Computed values

1. (0001)-oriented ilmenite MgSnO$_{3}$ surface, 18.8 Å thick layer: PBE+D3(BJ) computed min. direct gap 3.022 eV
2. Sb2SeTe2 (Pm), (010) surface, 10.5 Å film: HSE06 computed min. direct gap 0.579 eV [experiment: bulk Sb2SeTe2 (alloy, R-3m): band gap 0.24 eV (300 K, infrared transmission)]